{"compound": "orthorhombic zinc silicon nitride", "space_group": "Pna21, orthorhombic", "method": "r2SCAN0", "computed band gap [eV]": 6.0}
{"compound": "chromium aluminum carbide MAX phase", "method": "BEEF-vdW", "formation energy [eV per atom]": -0.2}
{"compound": "alpha-quartz-type gallium arsenate", "space_group": "P3121, trigonal", "method": "r2SCAN+D3", "volume [Å³ per atom]": 13, "measured": "volume = 13.63 Å³/atom (293 K, diffraction)"}
{"compound": "LuNiC2", "space_group": "Amm2", "method": "PBE+D3", "formation energy [eV per atom]": -0.3}
{"compound": "rhombohedral antimony", "method": "PBE0", "bulk modulus [GPa]": 37, "measured": "bulk modulus = 39.7 GPa (298 K, high-pressure X-ray diffraction)"}
{"compound": "chalcopyrite AGSe", "method": "r2SCAN+rVV10", "bulk modulus [GPa]": 60, "measured": "bulk modulus = 59.8 GPa (chalcopyrite)"}
{"compound": "Rb(H2SeO3)(HSeO3)", "space_group": "P212121, orthorhombic", "method": "DFT-PBEsol", "formation energy [eV per atom]": -1.1}
{"compound": "zero-dimensional perovskite tetracesium lead hexabromide", "space_group": "R-3c, rhombohedral", "method": "B3LYP", "formation energy [eV per atom]": -1.8}
{"compound": "Zr2InC MAX phase", "space_group": "P63/mmc, hexagonal", "method": "revPBE", "isotropic shear modulus [GPa]": 81.0, "isotropic Young's modulus [GPa]": 196, "isotropic Poisson's ratio": 0.212, "elastic constant C11 [GPa]": 243, "elastic constant C12 [GPa]": 59.2, "elastic constant C13 [GPa]": 53.6}
{"compound": "PrFe4P12", "space_group": "Im-3, cubic", "method": "HSE06+D3", "bulk modulus [GPa]": 187}
{"compound": "monoclinic Cu6Sn5", "method": "r2SCAN+D3", "volume [Å³ per atom]": 17, "measured": "volume = 17.78 Å³/atom (diffraction)"}
{"compound": "HoN", "space_group": "Fm-3m", "method": "AM05", "lattice constant a [Å]": 4.820, "measured": "a = 4.865 Å (powder)"}
{"compound": "cubic europium(II) fluoride", "method": "BEEF-vdW", "volume [Å³ per atom]": 18, "measured": "volume = 16.23 Å³/atom (diffraction)"}
{"compound": "erbium chloride (ErCl3)", "space_group": "C2/m, monoclinic", "method": "HSEsol", "remark": "4f levels left out", "computed least direct gap [eV]": 6.52}
{"compound": "Bi4GeTe7", "space_group": "P-3m1, trigonal", "method": "r2SCAN, corrected for spin-orbit coupling", "formation energy [eV per atom]": -0.2, "measured": "formation enthalpy = -231.7 kJ/mol (powder, 298 K, EMF of concentration cells)"}
{"compound": "Heusler Ru2TiSn", "space_group": "Fm-3m", "method": "optB86b-vdW", "volume [Å³ per atom]": 15}
{"compound": "CdI2-type titanium dichloride", "method": "DFT (r2SCAN)", "volume [Å³ per atom]": 23}
{"compound": "aragonite-type lead carbonate", "method": "vdW-DF-cx", "lattice constant a [Å]": 6.049, "lattice constant b [Å]": 5.193, "lattice constant c [Å]": 8.502, "measured": "a = 6.147, b = 5.183, c = 8.499 Å (diffraction, on the paper's own axes)"}
{"compound": "alpha-tungsten carbide", "method": "DFT-PBEsol", "formation energy [eV per atom]": -0.2, "measured": "formation enthalpy = -37.5 kJ/mol (simple hexagonal, 298 K)"}
{"compound": "alpha-cadmium sulphate", "space_group": "Pmn21, orthorhombic", "method": "BEEF-vdW", "formation energy [eV per atom]": -1.3, "measured": "formation enthalpy = -933.4 kJ/mol (single crystal, 298 K)"}
{"compound": "Bi4O3(BO3)2", "space_group": "P21/c", "method": "r2SCAN+rVV10", "lattice constant a [Å]": 11.080, "lattice constant b [Å]": 6.578, "lattice constant c [Å]": 11.035, "cell angle β [degrees]": 91.08}
{"compound": "NaBa4Sb3O12", "space_group": "Im-3m, cubic", "method": "DFT (r2SCAN)", "remark": "of the electrons alone, at long wavelengths", "refractive index": 2.00, "birefringence": 0.000}
{"compound": "Bi2Fe4O9", "space_group": "Pbam, orthorhombic", "method": "DFT-PBEsol", "lattice constant a [Å]": 7.913, "lattice constant b [Å]": 8.429, "lattice constant c [Å]": 5.925, "measured": "a = 7.905, b = 8.428, c = 6.005 Å (diffraction, on the paper's own axes)"}
{"compound": "NaV2O5", "space_group": "Pmmn", "method": "r2SCAN+D4", "lattice constant a [Å]": 3.587, "lattice constant b [Å]": 11.227, "lattice constant c [Å]": 4.726, "measured": "a = 3.611, b = 11.303, c = 4.753 Å (diffraction, on the paper's own axes)"}
{"compound": "hexagonal lanthana", "method": "BLYP", "computed band gap [eV]": 3.9, "measured": "band gap = 5.5 eV"}
{"compound": "RbPb2Cl5", "space_group": "P21/c, monoclinic", "method": "DFT-PBE", "volume [Å³ per atom]": 30}
{"compound": "C14 Laves phase NbFe2", "space_group": "P63/mmc", "method": "DFT (r2SCAN)", "formation energy [eV per atom]": 0.0, "measured": "formation enthalpy = -61.4 kJ/mol (C14)"}
{"compound": "Ni2B", "space_group": "I4/mcm", "method": "DFT (r2SCAN)", "lattice constant a [Å]": 4.927, "lattice constant c [Å]": 4.215, "measured": "a = 4.991, c = 4.247 Å (diffraction)"}
{"compound": "pyrochlore lanthanum hafnate", "method": "r2SCANh", "remark": "without LO-TO splitting", "highest zone-center phonon [cm⁻¹]": 765, "measured": "highest zone-centre phonon = 755 cm⁻¹ (pyrochlore, powder, highest Raman-active mode, F2g, Raman spectroscopy)"}
{"compound": "wurtzite InN", "space_group": "P63mc", "method": "DFT-PBEsol", "elastic constant C33 [GPa]": 222, "elastic constant C44 [GPa]": 48.1, "elastic constant C66 [GPa]": 54.4, "measured": "InN (P63mc): C33 = 265 GPa (film, grazing-incidence inelastic x-ray scattering), C44 = 55 GPa (film, grazing-incidence inelastic x-ray scattering), C66 = 58 GPa (film, grazing-incidence inelastic x-ray scattering)"}
{"compound": "rock-salt potassium fluoride", "method": "HSEsol", "bulk modulus [GPa]": 35, "measured": "bulk modulus = 31 GPa (rocksalt, adiabatic)"}
{"compound": "indium fluoride (InF3)", "space_group": "R-3c, rhombohedral", "system": "on the r2SCAN structure", "method": "LC-ωPBE", "computed band gap [eV]": 12.2, "measured": "band gap = 8.2 eV"}